Calculated properties

r2SCAN run on Ti6CO2 [P-31m] finished: cell volume per atom = 12.4 Å³/atom
r²SCAN+rVV10 run on BaSO4 [Pnma], (001) surface finished: surface energy = 0.54 J/m2
r2SCAN run on Rh4ZnSi2 [I4/mmm] finished: density = 9.75 g/cc, signed distance to the hull of all other phases (positive above) = 63 meV per atom, E_coh = 5.36 eV/atom, density of states at the Fermi level = 0.38 per eV per atom
Boltzmann equation in the hybrid HSE06 run on Ruddlesden-Popper Sr2TiO4 [I4/mmm], temperature: 300 finished: HSE06-BTE ⟨κl⟩ at 300 K = 5.73 W m-1 K-1, lowest directional lattice thermal conductivity at 300 K from the Boltzmann transport equation with HSE06 = 4.67 W m-1 K-1, lattice thermal conductivity anisotropy ratio κ_max/κ_min at 300 K (BTE, HSE06) = 1.34, mean relative phonon linewidth at 300 K (BTE, HSE06) = 3.89 %, proportion of lattice thermal conductivity due to interband phonon tunnelling at 300 K (Boltzmann transport, HSE06) = 9.16 %; vs experiment: Sr2TiO4 (I4/mmm): thermal conductivity = 2.9 W/(m K) (film, 200 nm, along c, 295 K, time-domain thermoreflectance)
revTPSS run on antiperovskite Co3CuN finished: largest local moment = 1.37 μB, magnetization = 1.02 T, magnitude of the spin polarisation of the Fermi-level density of states = 61 %, energy change from FM to the most stable non-FM ordering = 53 meV per magnetic atom
r2SCAN run on Cd2ZnSe2S [Imm2] finished: G-modulus = 20 GPa, E-modulus = 53 GPa
r²SCAN+rVV10 run on La3Ir2Zn3 [Cmcm] finished: net magnetic moment μ = 0.00 μB per atom
HSE06 run on MgGa2SnN4 [I-42m] finished: computed smallest direct gap = 2.29 eV
r2SCAN run on YCoGe2 [Cmcm] finished: cell volume per atom = 17.5 Å³/atom
r2SCAN run on Fe6Co [R-3m] finished: hyperbolic bandwidth = 0.00 eV, chroma = 3, perceptual lightness L* = 78, a* (redness/greenness) = -1, colour coordinate b* = 3, minimum ħω_p over polarizations = 5.45 eV
HSE06, on the structure from r²SCAN+U run on PtVO4 [I4_1md] finished: HSE06 electronic dielectric constant = 8.11
Boltzmann equation in r²SCAN run on Ba3MgTa2O9 [P63/mmc], temperature: 300 finished: isotropic average of the lattice thermal conductivity at 300 K at the r2SCAN level = 3.19 W m-1 K-1, minimum over directions of the lattice thermal conductivity κl at 300 K from r2SCAN Boltzmann transport = 3.19 W m-1 K-1, ratio of maximum to minimum directional lattice thermal conductivity at 300 K from the Boltzmann transport equation with the r2SCAN functional = 1.00, average relative linewidth ⟨Γ/ω⟩ at 300 K from the r2SCAN phonon Boltzmann equation = 2.25 %, wave-like tunneling fraction of the lattice thermal conductivity at 300 K from the Boltzmann transport equation with r2SCAN = 11.82 %